{"formula": "TiWRuCo", "sg": "P4mm", "xc": "PET-OMat-S (machine-learned potential)", "remark": "without LO-TO splitting", "highest phonon wavenumber at q = 0 (without LO–TO splitting) [cm⁻¹]": 270}
{"formula": "LaIn₂N₃", "sg": "P-3m1, trigonal", "xc": "PET-OMat-S (machine-learned potential)", "remark": "without LO-TO splitting", "highest phonon wavenumber at q = 0 (without LO–TO splitting) [cm⁻¹]": 497}
{"formula": "RuNi₃Si₄", "sg": "Pm, monoclinic", "xc": "GFN1-xTB (tight binding)", "remark": "without LO-TO splitting", "highest phonon wavenumber at q = 0 (without LO–TO splitting) [cm⁻¹]": 354}
{"formula": "wurtzite silicon carbide", "case": "biaxial ε∥ = +1.5%, (0001) plane", "xc": "DFT (PBE)", "remark": "without LO-TO splitting", "highest phonon wavenumber at q = 0 (without LO–TO splitting) [cm⁻¹]": 803, "lab value": "unstrained SiC (3C (zinc blende), F-43m): highest zone-centre phonon 797.5 cm⁻¹ (292 K, FTIR reflectance)"}